Simulation summary

LiZrRuBi (space group F-43m) was studied in PET-OMAD-S (machine-learned potential), where its bulk modulus equals 121 GPa. Within TASK, ordered Mg$_{0.5}$Zn$_{0.5}$S$_{0.75}$Te$_{0.25}$ (space group P3m1) is found to have a calculated lowest direct band-gap energy E$_{dir}$ of 1.578 eV. PdTa$_4$ (space group Fmmm) was studied in DFT (r2SCAN) (remark: without LO-TO splitting), where its highest Γ-point phonon frequency equals 181 cm^-1. CoIn$_4$IrSr$_2$ (space group Amm2) was studied in rev-vdW-DF2 (remark: doubtful: it includes the strain energy of another functional's geometry), where its mixing energy relative to SrIrIn$_2$ and SrCoIn$_2$ in the Cmcm structure equals 4.894 meV per atom. Experimentally, Ga2Te5 (I4/m) has a smallest direct gap of 1.36 eV (film, optical absorption corrected for scattering). digallium pentatelluride (space group I4/m) (under uniaxial strain of +2.25% in the [100] direction, other dimensions fixed) was studied in TASK, where its calculated lowest direct band-gap energy E$_{dir}$ equals 1.863 eV. Within hybrid DFT (HSE06), In$_2$S$_2$Se (space group Cc) is found to have a ΔH$_f$ of -0.64 eV/atom. BaLaCu2Ge2 (space group P4mm) was studied in PET-OMAD-S (machine-learned potential), where its elastic stiffness coefficient c$_{44}$ equals 10.99 GPa, its Poisson's ratio from the Hill-averaged bulk and shear moduli equals 0.267, its longitudinal sound speed in the polycrystalline material equals 3.245 km/s, its aggregate shear-wave velocity V$_S$ equals 1.830 km/s and its Debye temperature from elastic constants equals 212.7 K. In the lab, CdO (Fm-3m) shows a volume of 12.95 Å³/atom (diffraction). Within DFT (PBEsol), cadmium monoxide (space group Fm-3m) is found to have a V/N of 12.9 Å^3/atom. strontium carbonate (space group R3m) (-2.25% biaxial strain in (11-20), no Poisson relaxation) was studied in DFT (PBEsol), where its strain energy per atom equals 6.334 meV per atom and its average in-plane normal stress (+ tensile, − compressive) equals -3.447 GPa. Within vdW-DF2, CdI$_4$V (space group C2/m) is found to have a V/N of 38.4 Å^3/atom. CaTlO6I (space group P312) was studied in DFT (r2SCAN), where its calculated lowest direct band-gap energy E$_{dir}$ equals 2.338 eV. AuIn$_2$Pd (space group P-3m1) (biaxially strained by -1.5% in the (0001) plane) was studied in DFT (r2SCAN), where its calculated VBM–CBM gap equals 0.00 eV. Within DFT (r2SCAN), MgPtSi (space group P4/nmm) is found to have an electronic DOS in a window of about ±0.2 eV centered on the Fermi energy of 0.509 states/eV per atom. IrMoRuSi$_3$ (space group Pmm2) was studied in DFT (PBEsol), where its electronic DOS in a window of about ±0.4 eV centered on the Fermi energy equals 0.468 states/eV per atom and its highest zone-center phonon frequency of the computed cell equals 366.1 cm^-1. Nb$_3$Zn (space group Pm-3m) (at the lattice parameters of Zr$_3$Zn) was studied in WC, where its frequency of the lowest Γ-point optical mode (negative values denote imaginary frequencies) equals 134.1 cm^-1. In the lab, BiVO4 (monoclinic scheelite (clinobisvanite), C2/c) shows a highest zone-centre phonon of 826 cm⁻¹ (powder, Raman spectroscopy). Within SevenNet-l3i5 (machine-learned potential), bismuth vanadium tetraoxide (space group C2/m) (remark: without LO-TO splitting) is found to have a highest Γ-point phonon frequency of 877 cm^-1. Within DFT (r2SCAN), As$_4$Li$_6$LuY (space group C2/m) (biaxially strained by +3% in the (100) plane) is found to have a V/N of 18.0 Å^3/atom. AgAuCs$_2$Te$_2$ (space group P-6m2) was studied in MACE-MPA-0 (machine-learned potential) (remark: without LO-TO splitting), where its highest Γ-point phonon frequency equals 140 cm^-1. CoGe$_2$Zr (space group P4/nmm) was studied in DFT (r2SCAN), where its V/N equals 16.0 Å^3/atom. Within rMS-RPBEl, GeRu$_2$SiY (space group I4mm) (biaxially strained by +2% in the (001) plane) is found to have a strain energy per atom of 12.53 meV per atom and an average in-plane normal stress (+ tensile, − compressive) of 5.795 GPa. LaYCo (space group Immm) was studied in hybrid DFT (HSE06), where its ΔH$_f$ equals 0.10 eV/atom. Cs2V2TeSSe4 (space group P1) was studied in PET-MAD-S 1.6 (machine-learned potential), where its V/N equals 31.5 Å^3/atom. hexagonal diamond elemental silicon (+3% shear deformation between [1-100] and [0001]) was studied in DFT (r2SCAN), where its frequency of the lowest Γ-point optical mode (negative values denote imaginary frequencies) equals 108.8 cm^-1. Within PBEsol on HSE06 bands with spin–orbit coupling, Al$_2$InP$_2$Sb (space group I-4m2) is found to have an isotropically averaged electron mobility μ$_e$ at 300 K of 329.9 cm²/(V s), a basal-plane electron mobility at 300 K of 465.7 cm²/(V s), a c-axis electron mobility μ$_n$ (300 K) of 58.30 cm²/(V s), a one-third of the trace of the hole mobility tensor at 300 K of 526.1 cm²/(V s), an in-plane (ab) hole mobility at 300 K of 639.9 cm²/(V s) and a hole mobility parallel to c at T = 300 K of 298.3 cm²/(V s). ordered Sc$_{0.5}$Al$_{0.25}$Ga$_{0.25}$N (space group R3m) was studied in DFT (LDA), where its calculated lowest direct band-gap energy E$_{dir}$ equals 1.354 eV. K2LuGaO4 (space group P2/m) (on the lattice of K2LuInO4) was studied in hybrid DFT (HSE06), where its calculated lowest direct band-gap energy E$_{dir}$ equals 3.697 eV. Within hybrid DFT (HSE06), Fe$_2$LuSi$_2$ (space group I4/mmm) is found to have an electronic DOS in a window of about ±0.2 eV centered on the Fermi energy of 0.372 states/eV per atom. Within PET-OMat-S (machine-learned potential), CaCu$_2$GaGe (space group I4mm) is found to have a frequency of the lowest Γ-point optical mode (negative values denote imaginary frequencies) of 51.76 cm^-1. ordered In$_{0.6}$Ga$_{0.4}$P (space group Imm2) was studied in PET-MAD-S 1.6 (machine-learned potential), where its ΔH$_f$ equals -0.42 eV/atom. In experiments on unstrained SiO2 (P3221), the volume is 12.58 Å³/atom (298 K, diffraction). SiO2 (space group P21/c) (-1.6% biaxial strain in the (001) plane) was studied in optPBE-vdW, where its V/N equals 13.7 Å^3/atom. CdGeO$_5$Sn (space group C2/c) was studied in DFT (PBEsol) (remark: doubtful), where its hole conductivity effective mass (directional harmonic mean) equals 3.097 m_0. nickel thioindate (space group C2/m) was studied in PBEsol+U+SOC, where its net magnetization equals 0.00 μ_B/atom.